DFT results

When SnSb2Te4 (I-4m2) is calculated with PBEsol, the lattice constant a is 6.115 Å, the c is 12.19 Å, the mass density is 6.356 g cm⁻³ and the average nearest-neighbor distance ⟨d_NN⟩ is 3.039 Å. When SnSb2Te4 (trigonal, R-3m) is measured, the density is 6.493 g/cm³ (calculated from lattice parameters).

We ran vdW-DF2 on GeBi2S2Te2 (R-3m, no. 166) and found that its atomic volume is 31.7 Å3/atom.

We ran optB88-vdW on Mo3WS8 (Imm2, no. 44) and found that its enthalpy of formation is -1.06 eV/atom.

We ran GW (G0W0 from PBE) on InScN2 (P3m1, no. 156) and found that its calculated band gap is 2.21 eV.

We ran LDA on Sr2TiMoO6 (I4/m) (+2% biaxial strain in the (110) plane) and found that its near-Fermi-level density of states (DOS, window half-width ≈ 0.2 eV) is 0.336 states/eV per atom and its maximum local spin moment is 0.000 μ_B.

When Cd4S2TeSe (Pmm2, no. 25) (ordering with Pm symmetry, 62% of pairs unlike) is calculated with PBEsol, the energy difference ΔE with respect to the Pm arrangement having 46% dissimilar-atom pairs is 5.188 meV atom⁻¹.

We ran PBEsol on Mg2SnSiO6 (R3) (+1.5% uniaxial strain along [0001]) and found that its average electron effective mass is 0.37 m_e.

We ran rSCAN on fcc Ni and found that its atomic volume is 10.5 Å3/atom. As measured, it has a volume of 10.94 Å³/atom (293 K, diffraction).

When Ti2Ni2Cu2Al9 (P3m1, no. 156) is calculated with PET-OMat-S (machine-learned potential), the C44 is 58.69 GPa, the Hill-averaged Poisson ratio is 0.277, the longitudinal wave speed c_L in a polycrystal is 6.531 km/s, the v_t (polycrystal) is 3.626 km/s and the Debye temperature Θ_D from the average sound velocity is 480.6 K.

We ran PBEsol on Au2AlSn (P-6m2, no. 187) (uniaxial [0001] strain of -0.75%) (remark: without LO-TO splitting) and found that its highest optical phonon frequency at Γ is 204 cm-1.

When Li4TaIr3O8 (R-3m, no. 166) is calculated with LAK, the net magnetization is 0.12 Bohr magnetons per atom.

When delta-WN is calculated with PBEsol, the C13 is 283.8 GPa, the C33 is 752.6 GPa, the C44 is 127.6 GPa, the Hill-averaged Poisson ratio is 0.305, the longitudinal wave speed c_L in a polycrystal is 6.317 km/s and the v_t (polycrystal) is 3.343 km/s.

When ZrTiNbN3 (I4mm, no. 107) (under biaxial strain of +1% in the (001) plane, other dimensions fixed) is calculated with PBE, the calculated band gap is 0.00 eV.

When In2Ga2P3Sb (Amm2, no. 38) (biaxial ε_∥ = +3%, (010) plane) is calculated with LAK, the calculated minimum vertical band gap is 0.194 eV.

We ran PBEsol on PdAuSn4Sb4 (C222, no. 21) (uniaxial [010] strain of +2.4%) and found that its longest Au–X distance (X = first-shell neighbor) is 2.916 Å and its strain averaged over the two transverse directions is -0.684 %.

When a sheet of Si3H (-2% biaxial strain in its plane) is calculated with HSE06, the calculated minimum vertical band gap is 2.555 eV.